[r²SCAN] tetragonal Sr3HfFe2O9 [P4/mmm]: volumetric mass density = 6.302 g/cm^3, average nearest-neighbor distance = 2.092 Å, a-axis length = 3.973 Å, c lattice constant = 11.64 Å, average distance from the Hf site to its 6 nearest neighbors = 2.017 Å
[PET-OMat-S (machine-learned potential)] tetragonal ZrNbPt12Sb2 [I4/mmm]: lowest zone-centre optic mode frequency (negative when imaginary) = 36.00 1/cm
[HSE06+BSE] SiCl3 [R-3], -0.8% biaxial strain in the (0001) plane (remark: doubtful: the k-points may have missed a band edge, or a crossing of bands): binding energy Eb of the lowest-energy direct exciton = 2.021 eV
[PBEsol] rhombohedral Sr2TiPbO6 [R-3]: one-third of the trace of the high-frequency dielectric tensor = 5.867, long-wavelength index of refraction (isotropic average) = 2.422, birefringence Δn (ne − no) = -0.035
[r2SCAN+D3(BJ)] monoclinic TaV2S3Se3 [Cm], cell parameters taken from TaMo2S3Se3: total magnetic moment per atom = 0.32 μB/atom
[r²SCAN] tetragonal Y2O2Te [I4/mmm] (remark: doubtful: two programs disagree under PBEsol): birefringence Δn (ne − no) = -0.299
[PBEsol] FeCo4Ga3 [R-3m], -2% biaxial strain in the (0001) plane: electronic density of states near the Fermi level (within about 0.2 eV) = 0.447 states/eV per atom, electron spin polarization in an energy window around EF = 46.74 %, largest atomic spin magnetic moment = 2.679 μB, E_strained − E_unstrained = 12.47 meV per atom, mean in-plane stress (negative in compression) = -8.860 GPa
[HSE06] monoclinic Li2MgY3S6 [C2/m] (remark: without LO-TO splitting): maximum zone-center phonon frequency (no LO-TO splitting) = 302 1/cm
[MACE-MPA-0 (machine-learned potential)] tetragonal Au4Ag4Ge [I4/mmm]: arithmetic mean of the Voigt and Reuss shear moduli = 17.97 GPa, Hill Young's modulus EH = 50.72 GPa, C11 = 116.8 GPa, C12 = 75.58 GPa, C13 = 90.44 GPa, C33 = 107.0 GPa
[LDA] orthorhombic Al2GaPAs2 [Imm2] (remark: doubtful: the differences between the cells may be largely numerical noise or rounding): conduction-band effective mass = 0.32 m_e
[SevenNet-0 (machine-learned potential)] tetragonal Mo2Co [I4/mcm]: cell volume per atom = 14.2 Å³/atom
[HSE06+D3] tetragonal CClN [I4mm], external pressure of 6 GPa: relative change in volume ΔV/V0 = -30.83 %
[r2SCAN+D3(BJ)] borazine (BNH2), external pressure of 1 GPa (remark: without LO-TO splitting): maximum zone-center phonon frequency (no LO-TO splitting) = 3602 1/cm; vs lab value: BNH2 (P43212) at ambient pressure: highest zone-centre phonon = 3442 cm⁻¹ (105 K, ATR infrared spectroscopy)
[HSE06] tetragonal Cs3CrO8 [I-42m] (remark: doubtful: it includes the strain energy of another functional's geometry): heat of formation = -1.10 eV/atom
[EAM (force field)] Fe2PtNi3 [R-3m]: bulk modulus B0 = 179 GPa
[rMS-RPBEl] monoclinic Fe2Pt3Ni2 [Cm], (010) in-plane biaxial strain of -2%: electronic density of states near the Fermi level (within about 0.2 eV) = 0.836 states/eV per atom, electron spin polarization in an energy window around EF = -47.71 %, largest atomic spin magnetic moment = 3.031 μB